Simulation summary

We ran DFT-PBEsol on MnPtNi6 [Fm-3m, cubic] and found that its D(E) averaged from about 0.2 eV below to about 0.2 eV above EF is 1.228 states/eV per atom and its maximum atom-resolved spin moment is 3.426 Bohr magnetons.
When CdI2-type HfSe2 (+1.6% biaxial strain in (0001), no Poisson relaxation) is calculated with B3PW91, the calculated minimum direct band gap is 2.552 eV. Experiment gives unstrained HfSe2 (1T, P-3m1) a smallest direct gap of 2.02 eV (reflectivity).
When HfVN2 [P-6, hexagonal] is calculated with PET-OMat-S (machine-learned potential) (remark: without LO-TO splitting), the highest phonon wavenumber at q = 0 (without LO–TO splitting) is 695 1/cm.
We ran DFT-PBEsol on Li4CTe6O [P-62m, hexagonal] (remark: doubtful) and found that its D(E) averaged from about 0.4 eV below to about 0.4 eV above EF is 0.412 states/eV per atom.
When InYAl2N4 [P-42m] (+1.5% biaxial strain in the (110) plane, other dimensions held) is calculated with DFT-PBE, the average nearest-neighbor distance is 2.032 angstrom, the shortest Al–neighbor distance in the first coordination shell is 1.964 angstrom and the longest center-to-vertex distance in the Al coordination polyhedron is 1.980 angstrom.
We ran rSCAN on Sn3SiO8 [Immm, orthorhombic] (+2.25% biaxial strain in (001), no Poisson relaxation) and found that its electron effective mass m* is 0.21 m_e.
When Ba2PbSnO6 [P4/mmm] (-1.5% uniaxial strain along [100]) is calculated with DFT-PBEsol (remark: doubtful), the D(E) averaged from about 0.2 eV below to about 0.2 eV above EF is 0.041 states/eV per atom.
We ran DFT (LDA) on NiAuSn8 [C222] (+2% biaxial strain in the (001) plane, other dimensions held) and found that its D(E) averaged from about 0.2 eV below to about 0.2 eV above EF is 0.419 states/eV per atom and its average of the two in-plane principal stresses (tension taken as positive) is 2.917 GPa.
We ran DFT-PBEsol on Ga3AlAs4 [Cm, monoclinic] (+4.5% uniaxial deformation along [001], cell otherwise fixed) (remark: doubtful: the gap is so narrow that the bands may be inverted) and found that its reciprocal of the direction-averaged inverse hole effective mass is 0.093 m_e.
We ran DFT-HSE06 on VMoBr6 [P-31m, trigonal] and found that its net magnetic moment μ is 0.62 μB/atom.
We ran DFT-r2SCAN on Cd2SSe [P3m1] and found that its reciprocal of the direction-averaged inverse hole effective mass is 0.389 m_e.
When V2O5 [I4/mmm, tetragonal] (same cell size and shape as Ta2O5) is calculated with LDA+U, the D(E) averaged from about 0.2 eV below to about 0.2 eV above EF is 0.401 states/eV per atom.
We ran DFT-r2SCAN on Tl2Ti3MnO9 [C2/m] and found that its net magnetic moment μ is 0.20 μB/atom.
We ran DFT (LDA) on β-MoSi2 and found that its volume per atom is 13.0 Å³ per atom. In experiments on MoSi2 (I4/mmm), the volume is 13.42 Å³/atom (diffraction).
We ran DFT (LDA) on AgLaO2 [R-3m, rhombohedral] (remark: doubtful) and found that its reciprocal of the direction-averaged inverse hole effective mass is 0.956 m_e.
We ran DFT-r2SCAN on SnGeO4 [F-43m, cubic] and found that its electron effective mass m* is 0.32 m_e.